First-principles data

In the lab, unstrained K2Hg3Ge2S8 (C2) shows a volume of 25.76 Å³/atom (293 K, diffraction). When beta-K2Hg3Ge2S8 (+3% uniaxial deformation along [100]) is calculated with PBEsol, the mean atomic volume is 26 Å³/atom.
When TaGe in F-43m is calculated with WC, the mean atomic volume is 24 Å³/atom.
When Zr5TaC4 in P3m1 (at 3 GPa) is calculated with r²SCAN, the mean atomic volume is 15 Å³/atom.
When MnWF6 in R-3 ((0001)-plane biaxial strain: -0.8%) is calculated with PBE, the mean atomic volume is 16 Å³/atom.
We ran PBE on SnPbSe2 in P4/mmm and found that its mean atomic volume is 29 Å³/atom.
We ran PBE+U on Li4Fe3WO8 in R-3m and found that its mean atomic volume is 10 Å³/atom.
We ran SevenNet-0 (machine-learned potential) on CaOsO2S in P4/mmm and found that its mean atomic volume is 15 Å³/atom.
We ran r²SCAN on ordered CdS0.5Se0.5 in P3m1 and found that its mean atomic volume is 27 Å³/atom.
We ran PBEsol on ordered PdGe0.5Si0.5 in P21/m and found that its mean atomic volume is 15 Å³/atom.
We ran MACE-MPA-0 (machine-learned potential) on In4AlP5 in Imm2 and found that its mean atomic volume is 25 Å³/atom.
We ran Stillinger-Weber (force field) on ordered Cd0.8Hg0.2Se in I-4m2 and found that its mean atomic volume is 28 Å³/atom.
When Ge7Si5 in Cm ((001)-plane biaxial strain: -3.6%) is calculated with GFN1-xTB (tight binding), the mean atomic volume is 22 Å³/atom.
We ran PBE+D3(BJ) on InVTe4 in P-6m2 (spins alternating (10-10) planes) and found that its mean atomic volume is 27 Å³/atom.
We ran PBE on Al3SbAs2 in P3m1 and found that its mean atomic volume is 26 Å³/atom.
When ordered Si0.5Sn0.5 in R-3m is calculated with r²SCAN, the mean atomic volume is 27 Å³/atom.
When Sn2SiGe3 in Imm2 is calculated with LDA, the mean atomic volume is 25 Å³/atom.
When HfZrO4 in I41/a is calculated with PBE, the mean atomic volume is 11 Å³/atom.
When ordered Ge0.5Si0.5C in P3m1 (P3m1-ordered, unlike-pair fraction 25%) is calculated with GFN1-xTB (tight binding), the mean atomic volume is 12 Å³/atom.
When ordered Sn1.5Ge1.5As4 in R3 (-2% uniaxial deformation along [0001]) is calculated with r²SCAN, the mean atomic volume is 25 Å³/atom.
We ran PBEsol on Pt3Zn3Sn2 in Pmm2 and found that its mean atomic volume is 17 Å³/atom.
We ran PBEsol on SrLaCuO4 in Cmcm and found that its mean atomic volume is 13 Å³/atom.
We ran r²SCAN on HgZn3S4 in P-4m2 (+2.4% biaxial strain in the (001) plane) and found that its mean atomic volume is 21 Å³/atom.
Measurements on unstrained AuO2F6 (P-1) find a volume of 13.06 Å³/atom (diffraction). We ran r2SCAN+D3(BJ) on alpha-AuO2F6 ((001)-plane biaxial strain: +3%) and found that its mean atomic volume is 13 Å³/atom.
Experimentally, unstrained Cu3PS4 (Pmn21) has a volume of 17.52 Å³/atom (diffraction). When Cu3PS4 (copper thiophosphate) in Pm ((001)-plane biaxial strain: +1.6%) is calculated with PET-OMAD-S (machine-learned potential), the mean atomic volume is 17 Å³/atom.